DFT results

| crystal | symmetry | case | theory | remark | resistivity at 300 K [μΩ cm] | expt. |
|---|---|---|---|---|---|---|
| AlMoC2 (aluminum molybdenum carbide) | P-6m2, no. 187 | - | DFT-PBEsol | - | 9.8 | - |
| fcc Ir | Fm-3m | +3% biaxial strain in the (001) plane, other dimensions held | DFT-PBEsol | - | 6.2 | unstrained Ir (Fm-3m): resistivity = 5.3 μΩ cm (293 K) |
| NbSiAs | P4/nmm, no. 129 | (001) in-plane biaxial strain of +2% | DFT-PBEsol | - | 45.0 | unstrained NbSiAs (P4/nmm): resistivity = 410 μΩ cm (300 K) |
| Be | P63/mmc | at 5 GPa | DFT-r2SCAN | doubtful | 2.8 | Be (P63/mmc) at ambient pressure: resistivity = 4 μΩ cm (298 K, conductivity) |
| rock-salt SnAs | Fm-3m | -1% uniaxial strain along [001] | DFT-PBEsol | - | 7.2 | unstrained SnAs (Fm-3m): resistivity = 50 μΩ cm (298 K) |
| rock salt hafnium carbide | Fm-3m, no. 225 | - | DFT-r2SCAN | - | 13.1 | resistivity = 45 μΩ cm (rock salt) |
| AlB2-type TaB2 | P6/mmm | +1.8% shear strain between [1-100] and [0001] | DFT-r2SCAN | - | 11.9 | unstrained TaB2 (hexagonal, P6/mmm): resistivity = 37 μΩ cm |
| hexagonal NiSe | P63/mmc | - | DFT-r2SCAN | - | 31.2 | - |
| L12-ordered Au3Cu | - | - | DFT-PBEsol | - | 4.8 | resistivity = 3.7 μΩ cm (298 K, ordered, phonon part only) |
| intermetallic Pd2AuInSn | P3m1, no. 156 | - | DFT-PBEsol | - | 17.0 | - |
| rock salt tantalum carbide | - | - | DFT-PBEsol | - | 15.0 | resistivity = 30 μΩ cm (fcc, pyrolytic deposit) |
| intermetallic LiPt | P-6m2, no. 187 | - | DFT-r2SCAN | - | 4.2 | - |
| Pt | Fm-3m | - | DFT-r2SCAN | - | 10.4 | resistivity = 9.81 μΩ cm (fcc, 273 K) |
| fcc Ca | Fm-3m | - | DFT-PBEsol | - | 9.7 | resistivity = 3.5 μΩ cm (293 K) |
| α-Ti | P63/mmc | -1.2% biaxial strain in the (0001) plane | DFT-r2SCAN | - | 43.1 | unstrained Ti (α, hcp, P63/mmc): resistivity = 42 μΩ cm (293 K) |
| B2 ruthenium aluminide | Pm-3m, no. 221 | under 2.5 GPa | DFT-PBEsol | - | 6.5 | RuAl (Pm-3m) at ambient pressure: resistivity = 14.3 μΩ cm (polycrystal, 300 K, van der Pauw) |
| TaNbMo2 | Fm-3m | on the lattice of TaWMo2 | DFT-PBEsol | - | 3.8 | - |
| NaCl-type lutetium monosulfide | - | - | DFT-r2SCAN | - | 27.1 | - |
| B2 ZrOs | - | - | DFT-PBEsol | - | 4.1 | - |
| epsilon-ZrH2 | I4/mmm | - | DFT-r2SCAN | - | 14.7 | - |
| intermetallic AgCuSn2 | P-3m1, no. 164 | - | DFT-PBEsol | - | 8.0 | - |
| AlZrC2 | R-3m | - | DFT-r2SCAN | - | 21.7 | - |
| NiAs-type IrSn | - | (0001) in-plane biaxial strain of +1.6% | DFT-PBEsol | - | 10.1 | - |
| silver (Ag) | Fm-3m, no. 225 | (001) in-plane biaxial strain of -0.75% | DFT-r2SCAN | - | 1.8 | unstrained Ag (cubic, Fm-3m): resistivity = 1.59 μΩ cm (293 K) |
| AlB2-type ZrB2 | P6/mmm | -1.6% biaxial strain in the (11-20) plane | DFT-PBEsol | - | 4.4 | unstrained ZrB2 (P6/mmm): resistivity = 9.2 μΩ cm (298 K) |
| hexagonal niobium diboride | - | (11-20) in-plane biaxial strain of -1% | DFT-r2SCAN | - | 9.0 | unstrained NbB2 (hexagonal, P6/mmm): resistivity = 32 μΩ cm |
| HfZrC2 | P4/mmm | 1 + 1 superlattice | DFT-r2SCAN | - | 16.3 | - |
| intermetallic HfRhCoAl | P4mm, no. 99 | - | DFT-PBEsol | - | 26.1 | - |
| intermetallic MgPd3 | Pm-3m, no. 221 | fixed LaPd3 cell | DFT-PBEsol | - | 16.2 | - |
| Au | Fm-3m | +1% biaxial strain in the (001) plane | DFT-PBEsol | - | 2.4 | unstrained Au (fcc, Fm-3m): resistivity = 2.2 μΩ cm (293 K) |
| hexagonal vanadium diboride | - | - | DFT-r2SCAN | - | 8.2 | resistivity = 13 μΩ cm (295 K, handbook value) |
| L12 Pt3In | Pm-3m, no. 221 | - | DFT-r2SCAN | - | 21.4 | - |